First-principles data

rhombohedral Bi, applied [1-100]–[0001] shear of +3%
functional: LDA
remark: doubtful: the k-mesh, or the interpolation on it, may be too coarse
density of states within about 0.2 eV of the Fermi level: 0.066 states/eV per atom

Si4GeC3 in Cm, +0.75% uniaxial strain along [010]
functional: PBE
density of states within about 0.2 eV of the Fermi level: 0.126 states/eV per atom
uniaxial stress, positive in tension: 1.358 GPa

V3TaN4 in R-3m, at a pressure of 1.5 GPa
functional: r2SCAN
density of states within about 0.2 eV of the Fermi level: 0.754 states/eV per atom

GaCo3Mn3Si in P4mm
functional: PBEsol
density of states within about 0.2 eV of the Fermi level: 0.816 states/eV per atom
spin polarisation near the Fermi level: -6.91 %
largest spin moment on one atom: 1.950 μB

CuBr2 in P-3m1
functional: PBE
density of states within about 0.2 eV of the Fermi level: 1.943 states/eV per atom
mean Fermi velocity: 1.468 10⁵ m/s
largest spin moment on one atom: 0.000 μB
experiment: CuBr2 (C2/m): ordered moment 0.39 μB (for Cu, at 1.8 K, by neutron diffraction, on a powder)

CoGe2NiSi4 in Pm, lattice fixed to that of CoPt2NiSi4
functional: PBE
density of states within about 0.2 eV of the Fermi level: 0.461 states/eV per atom

Si4Ge3 in C2/m
functional: LDA
density of states within about 0.2 eV of the Fermi level: 0.363 states/eV per atom

AlInFe2Sc4 in Pmmm
functional: LAK
density of states within about 0.2 eV of the Fermi level: 0.320 states/eV per atom

Fe3Pd3CoMn in P-4m2
functional: PBEsol
density of states within about 0.2 eV of the Fermi level: 0.689 states/eV per atom
spin polarisation near the Fermi level: -50.07 %
largest spin moment on one atom: 3.503 μB

Ni2Ge in P6_3/mmc, at a pressure of 6 GPa
functional: r2SCAN
density of states within about 0.2 eV of the Fermi level: 0.566 states/eV per atom

La2Sb in I4/mmm
functional: r2SCAN
density of states within about 0.2 eV of the Fermi level: 1.194 states/eV per atom

NbGe2 in I4/mmm, on the lattice of NbSi2
functional: PBEsol
density of states within about 0.2 eV of the Fermi level: 0.286 states/eV per atom
mean Fermi velocity: 7.196 10⁵ m/s

NiAu in R-3m, -2% biaxial strain in the (0001) plane
functional: PBE
density of states within about 0.2 eV of the Fermi level: 1.222 states/eV per atom
mean Fermi velocity: 2.980 10⁵ m/s
spin polarisation near the Fermi level: -65.09 %
largest spin moment on one atom: 0.422 μB
energy relative to the unstrained cell: 9.610 meV/atom
mean in-plane stress, positive in tension: -5.776 GPa

Hf2TiC2N in I4mm, uniaxial strain ∥ [110]: -3%
functional: PBEsol
density of states within about 0.2 eV of the Fermi level: 0.233 states/eV per atom
energy relative to the unstrained cell: 19.80 meV/atom
uniaxial stress, positive in tension: -19.48 GPa

AgCuRu in I4mm
functional: PBE
density of states within about 0.2 eV of the Fermi level: 0.888 states/eV per atom
mean Fermi velocity: 3.955 10⁵ m/s

Ga2PSb in R3m, at 8 GPa
functional: WC
density of states within about 0.2 eV of the Fermi level: 0.032 states/eV per atom